Calculated properties

With G0W0 with spin-orbit coupling, we obtain for GeAs2O7 [C2] a calculated band gap of 5.55 eV.

With r2SCAN+rVV10, we obtain for Li2Ga5Se8 [P-4] a calculated band gap of 0.00 eV.

With HSEsol, we obtain for MgAl2Si2C4 [P21/c] a calculated band gap of 3.13 eV.

With r²SCAN, we obtain for K2F [P63/mmc] a calculated band gap of 0.00 eV.

With DD-RSH-CAM with spin-orbit coupling, we obtain for Cs2Pd3Te4 [Fmmm] a calculated band gap of 1.39 eV.

With G0W0 with spin-orbit coupling, we obtain for KPb4(AsO4)3 [P63] a calculated band gap of 5.22 eV.

With HSE, we obtain for BaSi2S5 [R-3c] a calculated band gap of 3.89 eV.

Calculations on TiV4HgCd2 [P4/nmm] with r²SCAN yield a calculated band gap of 0.00 eV.

With HSE, we obtain for Sc3InS6 [R3] a calculated band gap of 2.40 eV.

Calculations on CdSb2O6 [P-31m] with HSE yield a calculated band gap of 3.54 eV. When it is measured, the optical gap is 3.48 eV (at an unstated temperature, from a diffuse-reflectance Tauc plot, on a powder).

Calculations on YAgGe2Se4 [Fmm2] with HSE yield a calculated band gap of 1.05 eV.

Calculations on Tc3Co [Pmmn] with r²SCAN yield a calculated band gap of 0.00 eV.